Simulation summary

La3ScO6 in R-3, neutral Sc vacancy (site 2 of 2), 40-atom cell; PBEsol; M_tot per cell: 3 Bohr magnetons; highest spin moment of any atom: 0.143 Bohr magnetons
LaY2Ni9 in R-3m; MACE-MPA-0 (machine-learned potential); GH: 51.78 GPa; VRH Young's modulus: 136.1 GPa; elastic modulus C11: 188.6 GPa; elastic modulus C12: 96.88 GPa; elastic modulus C13: 78.98 GPa; elastic modulus C33: 210.3 GPa
SbSeCl in R-3m, no. 166; SevenNet-0+D3(BJ) (machine-learned potential) (remark: doubtful: it relaxed to a cell whose proportions differ from the given one's by over 8%); V/N: 27.7 Å3/atom
UN2 in Fm-3m, no. 225; PBEsol; V/N: 11.9 Å3/atom; vs experimental value: volume 12.48 Å³/atom (diffraction)
TiAl2 in P6_3/mmc, no. 194, vanadium at the Ti position, 1 in 12; rev-vdW-DF2 (remark: doubtful: it includes the strain energy of another functional's geometry); substitutional energy: 0.99 eV
NbW2Mo8 in C2/m, no. 12, (100) facet, 5.6 Å film; r²SCAN; mean nearest-neighbour distance: 2.555 Å; film thickness (nucleus to nucleus): 4.664 Å; minimum distance between any two atoms: 2.532 Å
Mg2Cd3ZnTe6 in Cm, no. 8; MACE-MPA-0 (machine-learned potential); ΔHf: -0.62 eV/atom
Mg3Ga2Al in Ibam, no. 72; r2SCAN+SOC; N(E) within ~0.4 eV of EF: 0.295 states/eV per atom
Ni7Cu2 in P-31m, neutral Ni-on-Cu antisite, 27-atom cell; r²SCAN; average nearest-neighbor outward relaxation at the defect site: -0.010 Å; largest displacement magnitude among host-lattice atoms: 0.017 Å
InAlCl6 in C2; r2SCAN+D3(BJ); theoretical band gap: 4.39 eV
VAu4 in Fmmm, neutral Au vacancy (next to 12 Au), 30-atom cell, V-rich; r2SCAN+D3(BJ)-ATM (remark: doubtful: it includes the strain energy of another functional's geometry); defect formation enthalpy ΔHf: 0.60 eV
Nb2W2Mo in Fmm2, (010) surface, 4.5 Å film; HSE06; theoretical band gap: 0.00 eV
Mg6Pt5Ag, (001) film, about 14 Å thick ({101} on the underlying tetragonal axes), with In for the outermost Mg; PBEsol; theoretical band gap: 0.00 eV
LaPdP in P6_3/mmc, no. 194, (11-20) facet, 6.3 Å film; r2SCAN+SOC (remark: doubtful: it includes the strain energy of another functional's geometry); surface energy γ: 1.34 J/m^2
BaIrGaO6 in P312, (11-20) surface, 5.2 Å film; LDA; IP: 5.97 eV
Mg4CuGa in C2/c, no. 15; SevenNet-0 (machine-learned potential); ΔHf: -0.10 eV/atom
LaRhGe2 in Cmcm, no. 63, neutral Rh vacancy defect (VRh), 32-atom cell; PBEsol; N(E) within ~0.4 eV of EF: 0.545 states/eV per atom
LaHfRh2 in P4/mmm, no. 123, (110) facet, 9.2 Å film; r2SCAN+SOC; N(E) within ~0.2 eV of EF: 0.634 states/eV per atom
Y2Ru3CoSi4 in P-4m2, Fe substituting for Co, 1 in 4; BEEF-vdW; N(E) within ~0.4 eV of EF: 0.542 states/eV per atom
CaGa2SiN4 in I-42m, no. 121, (100) facet, 12.3 Å film; HISS+SOC (remark: doubtful: it includes the strain energy of another functional's geometry); surface energy γ: 2.54 J/m^2
inverse perovskite Ba3PbO in Pm-3m, no. 221, As at the Pb position (AsPb), 1 in 7; vdW-DF (remark: doubtful: it includes the strain energy of another functional's geometry); substitutional energy: -0.50 eV
YMn2Ge2 in I4/mmm; PBEsol; N(E) within ~0.4 eV of EF: 0.589 states/eV per atom; spin polarisation of the electronic states near the Fermi level: -14.54 %; highest spin moment of any atom: 2.013 Bohr magnetons; vs experimental value: ordered moment 2.23 μB (for Mn, 2 K, neutron powder diffraction)
Sr3Au4Al2 in C2/m, no. 12, (010) facet, 6.9 Å film; PBEsol; E_vac − EF: 3.17 eV
Sc5SeS5 in C2/m; HISS; N(E) within ~0.4 eV of EF: 0.291 states/eV per atom
alpha-PbO2-type SnO2, Li at the Sn position (LiSn), 1 in 16; HISS; theoretical maximum gap around the Fermi energy: 2.780 eV; theoretical ε(lowest unoccupied) − ε(highest occupied): 2.780 eV; M_tot per cell: 3 Bohr magnetons; highest spin moment of any atom: 0.865 Bohr magnetons; vs experimental value: SnO2 (Pbcn): band gap 3.74 eV (film, optical transmission)
hcp Al in P63/mmc; PBEsol; N(E) within ~0.4 eV of EF: 0.410 states/eV per atom
Ti2MoSb in P4/mmm, no. 123; r²SCAN; ΔHf: -0.37 eV/atom
SrCaCu2As2 in P-3m1, no. 164; r²SCAN; length of lattice vector a: 4.203 Å; c-axis length: 8.248 Å
Cs2MgI4 in I4/mmm, no. 139, (100) facet, 8.7 Å film; HSE03; IP: 5.47 eV
Bi4TeSeS in P2_1/m, no. 11; rev-vdW-DF2; V/N: 31.3 Å3/atom
Sc4PtNi2Au in R-3m, no. 166, (11-20) facet, 11.4 Å film; PET-OMat-S (machine-learned potential); surface energy γ: 1.11 J/m^2
Ag3TeSe4 in Pmn21, (110) surface, 11.0 Å film; r²SCAN; mean nearest-neighbour distance: 2.542 Å; film thickness (nucleus to nucleus): 10.18 Å; minimum distance between any two atoms: 2.429 Å